Computed values

## Pt₂Si (diplatinum silicide) [P6₃/mmc]
DFT (r2SCAN) results
volume: 15.0 Å3/atom
experiment: Pt2Si (I4/mmm): volume = 15.49 Å³/atom (diffraction)

## Zn₃InGaSe₆ [R3]
DFT (PBEsol) results
volume: 24.2 Å3/atom

## CdPb₃SSe₃ [Immm], Imm2 order with 42% unlike pairs
DFT (PBEsol) results
volume: 26.2 Å3/atom

## Ga₃Se₂S [P3m1], at 4 GPa
PET-MAD-S 1.6+D3(BJ) (machine-learned potential) results
volume: 21.3 Å3/atom

## Ti₃Co₃GeSi₂ [P6̄]
DFT (r2SCAN) results
volume: 13.0 Å3/atom

## C₃H₆N₈O [P2₁/c]
r²SCAN+D3(BJ) results
volume: 9.3 Å3/atom
experiment: volume = 9.62 Å³/atom (116 K, diffraction)

## RbAsI₄O₁₂ [C2]
DFT (r2SCAN) results
volume: 16.9 Å3/atom

## Cs₂PbCl₅Br [I4mm]
DFT (PBEsol) results
volume: 32.1 Å3/atom

## NaUN4 [R-3m]
MS-PBEl results
volume: 13.5 Å3/atom

## Ag3In2 [P-3m1]
DFT (PBEsol) results
volume: 20.5 Å3/atom

## PbTaNbO₆ [P1]
SevenNet-l3i5 (machine-learned potential) results
volume: 15.4 Å3/atom

## BaC₂ (barium dicarbide) [C2/c]
DFT (LDA) results
volume: 22.0 Å3/atom

## LiC₂N₃ [Cmcm]
rVV10 results
volume: 11.2 Å3/atom

## Hf₃NbO₈ [Cmmm]
DFT (PBEsol) results
volume: 10.4 Å3/atom

## Lu₂Sc₆SbAs₇ [Imm2], +1% uniaxial strain along [010]
DFT (r2SCAN) results
volume: 21.9 Å3/atom

## Hf₄Co₂Cu [R3̄m]
DFT (r2SCAN) results
remark: doubtful
volume: 17.2 Å3/atom